DFT results

[rVV10] TiBrI2 [Ama2, orthorhombic], +3% uniaxial strain parallel to [010] (remark: doubtful): strain energy Es = 2.080 meV/atom, σ (uniaxial, tension positive) = 0.618 GPa
[PET-OMat-S (machine-learned potential)] TiCu2Al [P63/mmc, hexagonal], (0001) in-plane biaxial strain of -1.5%: volume per atom = 13.8 Å^3/atom [lab value: unstrained TiCu2Al (Fm-3m): volume 13.66 Å³/atom (diffraction)]
[PBEsol] PbGeTe6 [P4/mmm, tetragonal], (110) in-plane biaxial strain of +1.6%: volume per atom = 30.7 Å^3/atom
[PBEsol] KNbS3 [Amm2, orthorhombic], -3.6% uniaxial strain parallel to [001]: lattice parameter along the a axis = 4.716 angstrom, length of lattice vector b = 6.921 angstrom, c = 6.916 angstrom, ρ = 3.357 g cm⁻³, mean nearest-neighbour distance = 2.479 angstrom, longest center-to-vertex distance in the Nb coordination polyhedron = 2.427 angstrom
[HSE06] W2IrCo2Si4 [P3m1]: volume per atom = 14.4 Å^3/atom
[r²SCAN+D3(BJ)] tetradymite-type Bi2Se2Te, +3.6% uniaxial strain parallel to [0001]: calculated Eg^dir = 1.190 eV [lab value: unstrained Bi2Se2Te (alloy, R-3m): band gap 0.25 eV (ARPES at 10-80 K)]
[revM11] Cs2Cu2ZrTe4 [C222, orthorhombic], (001) in-plane biaxial strain of -1.5%: calculated Eg^dir = 6.788 eV
[r²SCAN+D3(BJ)-ATM] Ta2V3W [R-3m], +2% biaxial strain in the (11-20) plane (remark: doubtful: the average over energy may be far from the value at the Fermi level itself, and can even change the other way): density of states N(E) averaged over approximately EF ± 0.2 eV = 0.481 states/eV per atom